rhombohedral Sr3As2 (space group R-3c, no. 167) was studied in r2SCAN, where its volume per atom equals 37.3 Å^3/atom.

Within r2SCAN, tetragonal TiTe (space group I41md, no. 109) is found to have a volume per atom of 21.2 Å^3/atom. Experimentally, TiTe (P63/mmc) has a volume of 20.34 Å³/atom (diffraction).

trigonal Cd2HgS3 (space group P3m1, no. 156) was studied in LDA, where its volume per atom equals 24.1 Å^3/atom.

Within rev-vdW-DF2, monoclinic Ba2BiSb3Se8 (space group Cm, no. 8) is found to have a volume per atom of 30.7 Å^3/atom.

CO2 (space group Fm-3m) was studied in BEEF-vdW, where its volume per atom equals 7.8 Å^3/atom. Experiment gives CO2 (Pa-3) a volume of 14.82 Å³/atom (150 K, diffraction).

monoclinic ordered GeS0.25Se0.5Te0.25 (space group P2/m, no. 10) (at 1.5 GPa) was studied in vdW-DF3-opt1, where its volume per atom equals 21.9 Å^3/atom.

wurtzite ZnSe (space group P63mc) (-2.25% uniaxial strain along [1-100]) was studied in Stillinger-Weber (force field), where its volume per atom equals 22.6 Å^3/atom. Measurements on unstrained ZnSe (P63mc) find a volume of 22.39 Å³/atom (diffraction).

rhombohedral Na5H4F (space group R-3m, no. 166) was studied in HSE06, where its volume per atom equals 13.5 Å^3/atom.

Within PET-OMat-S (machine-learned potential), orthorhombic ordered In0.8Ga0.2As0.6Sb0.4 (space group Imm2, no. 44) is found to have a volume per atom of 25.1 Å^3/atom.

tetragonal CaScSb2 (space group I4/mmm, no. 139) (biaxially strained by +3.6% in the (001) plane) was studied in PBEsol, where its volume per atom equals 28.3 Å^3/atom.

orthorhombic Cu4Cd2HfSnS8 (space group Amm2, no. 38) (under uniaxial strain of +0.8% in the [100] direction) was studied in HSE06, where its volume per atom equals 21.5 Å^3/atom.

Within r2SCAN, orthorhombic Mo2Ga3Si (space group Fdd2, no. 43) is found to have a volume per atom of 17.2 Å^3/atom.